Computed values

Crystal	Space group	System	Theory	Result	observed
Y3SBr7	P3m1	-	HSE06	computed least direct gap 4.29 eV	-
Al$_{2}$Sb$_{2}$Te$_{3}$Zn$_{3}$	C2, no. 5	-	r2SCAN+rVV10	volume 28.6 Å³/atom	-
Mn2VO4	Imma	double counting: following, kelvin: 600	PBEsol+DMFT at 600 K, paramagnetic	gap of the paramagnet by DMFT 1.0 eV; paramagnet's largest lasting local moment along one axis by DMFT 4.8 μB; largest instantaneous local moment along one axis by DMFT 4.83 μB	-
orthorhombic plumbous chloride	-	-	G0W0 with spin-orbit coupling	computed band gap 4.96 eV	band gap 4.86 eV (probably a direct gap, at an unstated temperature, from optical spectra, on microcrystals embedded in NaCl)
H$_{2}$InRb	Pmma, no. 51	-	r2SCAN	density 3.68 g/cm³; energy above competing phases 32 meV/atom; cohesive energy 2.16 eV/atom	-
NbO$_{4}$Rh	P$\bar{4}$2$_{1}$m, no. 113	-	r2SCAN	volume 11.2 Å³/atom	-
Cs$_{2}$K$_{4}$S$_{3}$	P6$_{3}$22, no. 182	-	r2SCAN	formation energy -1.20 eV/atom	-
C$_{2}$CoTa$_{2}$	Immm, no. 71	-	r2SCAN	density 14.11 g/cm³; energy above competing phases 519 meV/atom; cohesive energy 7.20 eV/atom; states at Fermi level 0.64 per eV per atom	-
rutile SnO2	P42/mnm	-	r2SCAN+rVV10	density 6.95 g/cm³; energy above competing phases -548 meV/atom; cohesive energy 5.01 eV/atom	density 6950 kg/m³ (tetragonal, 293 K), cohesive energy 330 kcal/mol (atomization energy per formula unit)
Ac$_{2}$FeMnO$_{6}$	P$\bar{1}$, no. 2	-	HSE06	volume 12.6 Å³/atom	-
cadmium tellurate	I4$_{1}$md, no. 109	-	r2SCAN+rVV10	density 6.62 g/cm³; energy above competing phases 142 meV/atom; cohesive energy 3.65 eV/atom	-
GaIr$_{4}$KP$_{2}$Zn	P4/mmm, no. 123	no spin	r2SCAN	density 10.66 g/cm³; cohesive energy 5.02 eV/atom; states at Fermi level 0.28 per eV per atom	-